We ran PET-OMat-S (machine-learned potential) on L21 MnFe2Si and found that its formation energy from the elements is -0.4 eV/atom. We ran r2SCAN+rVV10 on SnSbBr (P3m1) and found that its formation energy from the elements is -0.2 eV/atom. When CdZn2Ga2O6 (R3m) is calculated with SevenNet-0 (machine-learned potential), the formation energy from the elements is -1.5 eV/atom. We ran DFT-LDA on CuPt-ordered In2AsSb and found that its formation energy from the elements is -0.1 eV/atom. We ran MACE-MPA-0 (machine-learned potential) on La3PrO4Cl4 (I4mm) and found that its formation energy from the elements is -3.3 eV/atom. When VMoGeSi3 (Amm2) is calculated with WC, the formation energy from the elements is -0.4 eV/atom. When GdEu2Ni7B2 (P63/mmc) is calculated with PBE+U, the formation energy from the elements is -0.3 eV/atom. We ran MACE-MPA-0 (machine-learned potential) on a two-dimensional (2D) nanosheet of SnSSe and found that its formation energy from the elements is -0.4 eV/atom. We ran GGA-PBE on Al2AsSb (Cm) (Cm order with 61% unlike pairs) and found that its formation energy from the elements is -0.3 eV/atom. When Ti3V3C4Si2 (P3m1) is calculated with r2SCAN meta-GGA (remark: doubtful: it includes the strain energy of another functional's geometry), the formation energy from the elements is -0.8 eV/atom. When HfVN2 (P-6m2) is calculated with GGA-PBE, the formation energy from the elements is -1.2 eV/atom. When Lu4Y2O9 (R3) is calculated with MACE-MPA-0 (machine-learned potential), the formation energy from the elements is -3.7 eV/atom. We ran SCAN on MnFeNi6 (P4/mmm) (remark: doubtful: it includes the strain energy of another functional's geometry) and found that its formation energy from the elements is -0.2 eV/atom. When Cd2SSe (Cm) is calculated with GGA-PBEsol, the formation energy from the elements is -0.6 eV/atom. When SrAgNiF6 (P-31c) is calculated with PBE+U, the formation energy from the elements is -2.6 eV/atom. When CsCl-type lithium auride is calculated with GGA-PBE, the formation energy from the elements is -0.5 eV/atom. When Sc5Pb3 (P63/mcm) is calculated with PET-OMat-S (machine-learned potential), the formation energy from the elements is -0.5 eV/atom. When it is measured, the formation enthalpy is -490.4 kJ/mol, or -0.6353 eV/atom (high-temperature direct synthesis calorimetry). When Cs3As (Fm-3m) is calculated with PET-OMat-S (machine-learned potential), the formation energy from the elements is -0.2 eV/atom. When Sr2SnPbO6 (I4/m) is calculated with DFT-LDA, the formation energy from the elements is -2.4 eV/atom. When hexagonal yttrium orthoaluminate is calculated with revPBE (remark: doubtful: it includes the strain energy of another functional's geometry), the formation energy from the elements is -3.2 eV/atom. Experiment gives YAlO3 (perovskite, Pnma) a formation enthalpy of -1813.4 kJ/mol (298 K). When Pb2CGe (P3m1) is calculated with GGA-PBE, the formation energy from the elements is 1.0 eV/atom. When CoVAsO6 (Cc) is calculated with GGA-PBEsol, the formation energy from the elements is -1.5 eV/atom. We ran GGA-PBEsol on 4H-SiC (P63mc) (started as P63mc) (remark: doubtful: it includes the strain energy of another functional's geometry) and found that its formation energy from the elements is -0.3 eV/atom. When it is measured, the formation enthalpy is -66.6 kJ/mol (4H). We ran r2SCAN meta-GGA on Ga2BP3 (P3m1) and found that its formation energy from the elements is -0.3 eV/atom. When Ti3Si3N8 (R3) is calculated with GGA-PBE (remark: doubtful: it includes the strain energy of another functional's geometry), the formation energy from the elements is -1.0 eV/atom. We ran PBE+D3(BJ) on In8Te3Se3S2 (P3m1) and found that its formation energy from the elements is -0.4 eV/atom. When Cs2CdSnBr2Cl4 (I4/mmm) is calculated with GGA-PBEsol, the formation energy from the elements is -1.5 eV/atom. We ran DFT-LDA on ReTe2 (rhenium ditelluride) (Pa-3) and found that its formation energy from the elements is 0.2 eV/atom. We ran GGA-PBEsol on Ti5Nb (Pmm2) and found that its formation energy from the elements is 0.0 eV/atom. When Ga3AlP2As2 (Cm) is calculated with GGA-PBEsol, the formation energy from the elements is -0.4 eV/atom. We ran MACE-MPA-0 (machine-learned potential) on Sc4GaN5 (R-3m) and found that its formation energy from the elements is -1.6 eV/atom. When SnSi3O8 (C2/m) is calculated with MACE-MPA-0 (machine-learned potential), the formation energy from the elements is -2.4 eV/atom.